DFT results

At the DFT (PBE) level, Ba2CuSe3 (P-6) shows a DOS within ~0.2 eV of E_F of 0.762 states/eV per atom, a spin polarization around the Fermi energy of -21.99 % and a maximum spin magnetic moment on a single atom of 0.262 μB.
According to PBE+D3(BJ), WSeTe (P-6m2, #187) has a V/N of 22.0 Å³/atom.
At the Tersoff (force field) level, SiGe (Imm2) shows a Debye temperature (elastic) of 447.9 K.
According to DFT (PBE), Ge2N2O (Cmc21, #36) (-0.5% biaxial strain in the (001) plane) has a m_e* of 0.33 mₑ.
According to DFT (PBE), Ti2GeSi3 (C222) (-0.75% uniaxial strain along [001]) has a V/N of 14.6 Å³/atom.
At the DFT (PBEsol) level, PtCo6Mn (P4/mmm, #123) (-2% uniaxial strain along [110]) (remark: doubtful) shows a V/N of 10.9 Å³/atom.
At the PET-MAD-S 1.6 (machine-learned potential) level, TaSe2 (P63/mmc, #194) (remark: doubtful: it includes the strain energy of another functional's geometry) shows a ΔH_f of -0.91 eV/atom.
According to LDA+SOC, Al4SbAs3 (P-43m, #215) (+1.5% biaxial strain in the (001) plane) has a strain energy per atom of 3.333 meV atom⁻¹ and an average in-plane stress (tensile positive) of 1.474 GPa.
At the PET-OMAD-S (machine-learned potential) level, ZrGa2-type Al2Ti (-3.6% biaxial strain in the (001) plane) shows a V/N of 14.8 Å³/atom. In experiments on unstrained Al2Ti (Cmmm), the volume is 16.09 Å³/atom (diffraction).
At the DFT (PBEsol) level, Nb3Sc (P2/m, #10) shows an average distance from the Sc site to its 14 nearest neighbors of 3.079 Å.
At the B3LYP level, Ba3HfTi2O9 (Pmm2) shows a calculated E_g (direct) of 4.257 eV.
At the DFT-LDA level, Hf3Co3GeSi2 (P-6) (+6.75% shear strain between [11-20] and [0001]) shows a magnetic moment of 0.00 μ_B/atom.
According to WC, Ni3Co4Cu (P-4m2, #115) has a calculated VBM–CBM gap of 0.00 eV.
According to DFT (PBEsol), GaCuS2 (P3m1, #156) (-1% biaxial strain in the (0001) plane) has a strain energy per atom of 2.298 meV atom⁻¹.
At the RPBE level, Mn3AlC (Pm-3m) (at 5 GPa) shows a magnetic moment of 0.80 μ_B/atom. Experiment gives Mn3AlC (Pm-3m) at ambient pressure a saturation moment per atom of 0.726 μB (powder, 77 K, Faraday balance).
According to WC, Ru2ReYSi2 (Cmmm, #65) has a DOS within ~0.2 eV of E_F of 0.823 states/eV per atom.
At the DFT (PBEsol) level, SnSi3CGe3 (Cm) (+1.5% biaxial strain in the (100) plane, other dimensions held) shows a strain energy per atom of 5.784 meV atom⁻¹ and an average in-plane stress (tensile positive) of 3.129 GPa.
At the DFT (PBE) level, GeSi5N8 (Pm, #6) shows a frequency of the lowest Γ-point optical mode (negative values denote imaginary frequencies) of 152.5 cm^-1, an orientationally averaged electronic relative permittivity ε_r,∞ of 4.416 and a n_∞ (orientational average) of 2.102.
At the SCAN level, GeSi6C (Pm, #6) shows a DOS within ~0.2 eV of E_F of 0.065 states/eV per atom.
At the DFT (PBEsol) level, Ba2AlSbO6 (P4/mmm) (remark: without LO-TO splitting) shows a highest-frequency Γ mode without LO–TO splitting of 673 cm^-1.
According to DFT (PBE), GeSi3O8 (C2, #5) (-1% biaxial strain in the (001) plane) has a strain energy per atom of 0.883 meV atom⁻¹ and an average in-plane stress (tensile positive) of -0.556 GPa.
At the PET-MAD-S 1.6 (machine-learned potential) level, InGaAlSb3 (P3m1) (remark: without LO-TO splitting) shows a highest-frequency Γ mode without LO–TO splitting of 319 cm^-1.
According to rev-vdW-DF2, In2B3Sb5 (Fmm2, #42) (at 0.5 GPa) has a V/N of 23.9 Å³/atom.
According to DFT (PBE), TaBiBa2O6 (Pmm2, #25) (remark: doubtful: it includes the strain energy of another functional's geometry) has a ΔH_f of -2.46 eV/atom.